Crystal & Symmetry & Case & Method & Remark & Result & experiment \\
\hline
chalcopyrite CuAlS₂(1 0 1) slab & - & against: water & HSE06, with the vacuum from r2SCAN+rVV10 & - & ionization energy (HSE06) 6.29 eV; electron affinity χ calculated with HSE06 3.15 eV & - \\
Ba₂PdF₆ & #64 & - & r2SCAN+rVV10 & - & volume 17.9 A^3/atom & volume = 18.02 Å³/atom (diffraction) \\
YPtSn & #189 & - & r2SCAN meta-GGA & - & density 10.30 g/cm^3; E_hull (compound itself excluded from the hull) -154 meV/atom; E_coh per atom 5.54 eV/atom; D(EF) 0.30 per eV per atom & - \\
12-monolayer aluminum nitride film sandwiched between NbN and −2.4%-strained GaN with indium in channel plane 3 & - & - & our DFT code (PBE) & planes in order from the GaN & sheet carrier concentration 30.5 10¹²/cm²; mean barrier height ⟨ΦB⟩ 1.83 eV; smallest out-of-plane buckling of a nitride atomic layer 0.61 Å; 2D electron gas depth 5.92 Å; subband splitting ΔE 1.19 eV & - \\
BN (cubic, dopant Be, dopant density 10^19.25/cm³, growth temp. 1700 °C, anion share 1) & - & - & our DFT code (r2SCAN) & - & log₁₀ of the valence-band hole concentration in cm⁻³ 18.63; dopant chemical potential relative to saturation -0.433 eV & - \\
NaGaH2 & P3121 & - & r2SCAN meta-GGA & - & volume 14.0 A^3/atom & - \\
Si₂O₃Cl₂ & #5 & - & HSE06 hybrid DFT & - & calculated electronic band gap 7.35 eV & - \\
Dy₃Ag₄Ge₄(1 2 1) slab & #71 & - & r2SCAN meta-GGA & - & workfunction 4.17 eV & - \\
defect complex of a threefold-coordinated vacancy and an adjacent magnesium impurity in HfO₂ at Δμ(O) = −3 eV & - & - & our DFT code (r2SCAN, Freysoldt) & Fermi level 2 eV below the conduction edge & defect formation energy 2.02 eV & - \\
BaCo₂Si₂ & #139 & - & GGA-PBE & - & volume 18.8 A^3/atom & - \\
W2C & Pbcn & (101) surface & r2SCAN meta-GGA & - & workfunction 4.43 eV & W2C (phase not stated): work function = 4.58 eV (Richardson constant 190 A/cm2K2) \\
NiSbSe & P213 & (100) surface, no spin & r2SCAN+rVV10 & - & workfunction 4.78 eV & - \\
BaCaSi & #62 & - & r2SCAN+rVV10 & - & density 3.49 g/cm^3; E_hull (compound itself excluded from the hull) -38 meV/atom; E_coh per atom 3.64 eV/atom & - \\
HgInGaS4 & I-4 & - & r2SCAN meta-GGA & - & volume 24.9 A^3/atom & - \\
Br|Si4|Cl with 12.5×10¹² holes per cm² & - & - & VASP (PBE, rigid bands) & - & Stark-induced change in the band gap -27 meV; applied gate bias -1.58 V; gate-stack CET 1.53 nm & - \\
Sr₂Pt₂H & #187 & - & r2SCAN meta-GGA & - & density 7.83 g/cm^3; E_hull (compound itself excluded from the hull) 46 meV/atom; E_coh per atom 4.26 eV/atom; D(EF) 0.26 per eV per atom & - \\